Calculated properties

Formula  Symmetry  System  Functional  Remark  Result  measured
LiZn₅O₃F₅  R3m  -  vdW-DF2  doubtful  orientationally averaged effective hole mass (harmonic average) 1.436 m_e  -
CaSc2NbO6  R32  at 3 GPa  GGA-PBE  -  ΔV/V -2.658 %  -
TiCrCSi  R3m  -  AM05  -  mean density of states in a window of roughly ±0.2 eV centred on EF 0.964 states/eV per atom; average vF 2.298 10⁵ m/s  -
Ca₃Cd₈  Im3̄m  -  GGA-PBEsol  doubtful  mean density of states in a window of roughly ±0.4 eV centred on EF 0.464 states/eV per atom  -
LiAlPCl  P6₃mc  -  HSE  -  calculated energy band gap 0.00 eV  -
HfZr2N3  P2/m  -  GGA-PBE  -  Debye temperature from elastic constants 577.7 K  -
TaWMoP₃  P6̄m2  -  GGA-PBEsol  -  cell volume per atom 14.6 Å³/atom  -
AuCuSn2  Pnnm  -  GGA-PBE  -  cell volume per atom 21.7 Å³/atom  -
Ni₄Pd  Immm  -  vdW-DF2  -  mean density of states in a window of roughly ±0.2 eV centred on EF 1.657 states/eV per atom; spin polarization near the Fermi level -81.16 %; maximum site-projected spin moment 0.668 μB  -
PbHg₃SeTe₃  P4/mmm  -  MACE-MPA-0 (machine-learned potential)  -  formation energy -0.13 eV atom⁻¹  -
2H-TaS2  P63/mmc  -  PBE+D3(BJ)  -  mean density of states in a window of roughly ±0.2 eV centred on EF 0.742 states/eV per atom  -
CsCl-type RuSi  Pm-3m  at 12 GPa  PW91  -  cell volume per atom 12.2 Å³/atom  -
cubic perovskite PbTiO₃  -  -  r²SCAN  -  VRH shear modulus G 103.2 GPa; polycrystalline Young's modulus (Hill) 262.7 GPa; elastic constant C11 320.3 GPa; elastic constant C12 129.2 GPa; elastic constant C44 108.6 GPa  C11 234 GPa (cubic paraelectric, 783 K), C44 62 GPa (cubic paraelectric, 783 K); PbTiO3 (P4mm): Young's modulus 81 GPa (298 K)
NaLiIr₂O₄  P2/m  -  GW (G₀W₀@PBE)  -  calculated energy band gap 2.59 eV  -
8H-SiC  P6₃mc  +1% biaxial strain in the (0001) plane  GGA-PBEsol  without LO-TO splitting  maximum zone-center phonon frequency (no LO-TO splitting) 933 cm⁻¹  unstrained SiC (3-layer polytype, F-43m): highest zone-centre phonon 795 cm⁻¹ (Raman)
Ru₂Rh  C2/c  +1.2% uniaxial strain along [001]  GGA-PBEsol  -  mean density of states in a window of roughly ±0.2 eV centred on EF 0.875 states/eV per atom  -
ZnCdO₂  P4/mmm  -  RPBE  doubtful: it includes the strain energy of another functional's geometry  formation energy -0.91 eV atom⁻¹  -
SnSiO₄  Cmmm  +0.5% uniaxial strain along [001]  PET-OMat-S (machine-learned potential)  -  E(ε) − E(0) 0.272 meV atom⁻¹; tension-positive uniaxial stress 1.677 GPa  -
BaSrHfTiO₆  F4̄3m  -  HSE  -  calculated energy band gap 4.02 eV  -
HfZrTi2O8  Pmm2  at 2.5 GPa  GGA-PBEsol  -  cell volume per atom 10.2 Å³/atom  -
V₂Te₂P  -  2D form  WC  -  mean density of states in a window of roughly ±0.2 eV centred on EF 0.654 states/eV per atom  -
MnTiAsBi  P3m1  -  GGA-PBE  -  mean density of states in a window of roughly ±0.2 eV centred on EF 0.741 states/eV per atom; average vF 3.172 10⁵ m/s; spin polarization near the Fermi level 7.30 %; maximum site-projected spin moment 3.248 μB  -
ScInN2  R-3m  -  GGA-PBE  -  cell parameter a 3.283 Å; unit cell dimension c 15.75 Å; ρ 6.366 g/cm³; mean nearest-neighbour (NN) spacing 2.286 Å; smallest first-neighbour distance of indium 2.347 Å; d_max from In to its first coordination shell 2.347 Å  -
MnFe₂CoNi₂  P2/m  -  PET-OMat-S (machine-learned potential)  -  formation energy -0.01 eV atom⁻¹  -